First-principles data

Compound, Symmetry, System, Functional, Remark, Result, experiment
CrMn2Ni, "Fm-3m, #225", -, LDA, doubtful, net spin moment 0.95 μB per atom, -
BaYLiTe3, "P21/m, #11", on the lattice of BaYLiSe3, B1WC, -, calculated E_gap 1.01 eV, -
Pd2AgGe, P4/mmm, -, LDA, -, mean density of states in a window of roughly ±0.2 eV centred on EF 0.584 states/eV per atom; Fermi-surface average of vF 4.817 10⁵ m/s, -
CaMnRuGe2, "I-4m2, #119", spins up-up-down, WC, -, calculated E_gap 0.00 eV, -
SnAu2GeP4, "I-42m, #121", -, rMS-RPBEl, -, E_f 0.04 eV per atom, -
Pb2HgO2Cl2, C2/m, +1.2% biaxial strain in the (010) plane, LDA, -, calculated smallest valence-to-conduction band gap at the same k-point 2.365 eV, -
Zr3GeO8, "I-42m, #121", +1.6% uniaxial strain along [001], r2SCAN, -, volume per atom 11.1 Å³/atom, unstrained Zr3GeO8 (I-42m): volume = 10.91 Å³/atom (diffraction)
BAl3N2As2, "Cmm2, #35", -, PET-OMat-S (machine-learned potential), -, E_f -0.36 eV per atom, -
NaGaTe2, "P-4m2, #115", +1% biaxial strain in the (001) plane, HSE06, -, calculated E_gap 1.12 eV, -
V2P, Pnma, -, HSE06, -, mean density of states in a window of roughly ±0.4 eV centred on EF 0.526 states/eV per atom, -
NbPd2Au, R-3m, on the lattice of VPd2Au, PBEsol, -, mean density of states in a window of roughly ±0.2 eV centred on EF 0.675 states/eV per atom; Fermi-surface average of vF 5.741 10⁵ m/s; polycrystalline shear modulus in the Voigt-Reuss-Hill approximation 70.38 GPa; polycrystalline Young's modulus (Hill) 194.2 GPa; elastic stiffness c11 366.3 GPa; elastic stiffness c12 239.7 GPa, -
Pd5Ag2Cu2Sn3, Imm2, -, PBEsol, -, mean density of states in a window of roughly ±0.4 eV centred on EF 0.385 states/eV per atom, -
CdZn3Se2Te2, "R3m, #160", -, PBEsol, -, E_f -0.50 eV per atom, -
YHfPt6, "P4/mmm, #123", -, HISS, -, mean density of states in a window of roughly ±0.2 eV centred on EF 0.314 states/eV per atom, -
HfZrSe4, "P2/m, #10", -, r2SCAN+rVV10, -, E_f -1.56 eV per atom, -
HfZr4C4O, "I4/mmm, #139", -, PBEsol, -, mean density of states in a window of roughly ±0.2 eV centred on EF 0.190 states/eV per atom, -